Simulation summary

Lu2SnBr8 (space group C2/m) / optB86b-vdW / V/N: 33 A^3/atom
IrCr (space group No. 194) / r²SCAN / net spin moment: 0.0 μ_B/atom
TlCoBr3 (space group R-3c) / r²SCAN+rVV10 / ΔH_f: -0.7 eV/atom
CoNpSi2 (space group No. 63) / GGA-PBE / max. atomic moment: 3.27 Bohr magnetons / magnetisation μ_0M: 0.00 T / spin polarization ratio at the Fermi energy (absolute value): 0.0 % / ferromagnetic stabilization energy relative to the lowest competing magnetic order: -47 meV per magnetic atom
TaFr2OF5 (space group No. 107) / HSE06 / calculated energy gap: 6.8 eV
rock salt SnTe (space group No. 225) / r²SCAN+rVV10 / calculated energy gap: 0.1 eV [measured: band gap = 0.18 eV (rock salt)]
RhNiHfSi (space group No. 186) / GGA-PBE / ΔH_f: -0.8 eV/atom
Al2Pb2Ba2O7 (space group No. 147) / r²SCAN / calculated density: 6.48 g cm⁻³ / decomposition energy (negative if stable): -13 meV/atom / cohesive energy E_c: 5.47 eV/atom
HfAsO4Cl (space group No. 129), start: r²SCAN / G0W0@r²SCAN / lowest direct QP gap from one-shot GW starting from r2SCAN: 7.22 eV / direct QP gap minus fundamental QP gap (G_0W_0 from r2SCAN): 0.00 eV
Sr4NaN2I3 (space group No. 160) / r²SCAN / calculated density: 4.65 g cm⁻³ / cohesive energy E_c: 3.48 eV/atom
Ga2Hf2Mg (space group No. 127) / GGA-PBE / calculated density: 9.09 g cm⁻³ / cohesive energy E_c: 4.29 eV/atom / electronic DOS g(E_F): 0.38 per eV per atom
IrNi3Eu2 (space group No. 194) / r²SCAN / max. atomic moment: 6.77 Bohr magnetons / magnetisation μ_0M: 1.49 T / spin polarization ratio at the Fermi energy (absolute value): 70 %
AlMn2 (space group No. 139) / r²SCAN / ΔH_f: -0.2 eV/atom
Ir3EuP (space group No. 107) / r²SCAN / calculated density: 14.90 g cm⁻³ / decomposition energy (negative if stable): 40 meV/atom / cohesive energy E_c: 6.08 eV/atom / electronic DOS g(E_F): 0.78 per eV per atom
Sr2ScReO6 (space group P21/c) / r²SCAN / calculated smallest valence-to-conduction band separation at the same k-point: 0.15 eV
Na3CuC4 (space group R32) / DD-r²SCANH with spin-orbit coupling / calculated energy gap: 5.5 eV
Mg4Li5SiAs3 (space group No. 215) / HSE06 / calculated energy gap: 1.0 eV
CaI2 (space group P-3m1) / vdW-DF3-opt2 / calculated density: 4.14 g cm⁻³ / decomposition energy (negative if stable): -646 meV/atom [measured: density = 3.956 g/cm³]
CoMnSb2 (space group No. 164) / GGA-PBE / calculated density: 7.90 g cm⁻³ / decomposition energy (negative if stable): 47 meV/atom / cohesive energy E_c: 3.66 eV/atom / electronic DOS g(E_F): 0.43 per eV per atom
Ba2MnIF5 (space group Immm) / r²SCAN / max. atomic moment: 4.24 Bohr magnetons / magnetisation μ_0M: 0.00 T / ferromagnetic stabilization energy relative to the lowest competing magnetic order: -12.1 meV per magnetic atom
VLi4O4F (space group No. 4) / DD-r²SCANH / offset of the lowest direct gap above the band gap computed with DD-r²SCANH: 0.01 eV
YP5 (space group No. 11) / HSE06 / calculated smallest valence-to-conduction band separation at the same k-point: 1.34 eV
ZnLu2BaO5 (space group No. 44) / HSE06 / calculated energy gap: 4.3 eV
Fe2SrOSe2 (space group No. 59) / r²SCAN / calculated density: 4.98 g cm⁻³ / decomposition energy (negative if stable): 29 meV/atom / cohesive energy E_c: 4.55 eV/atom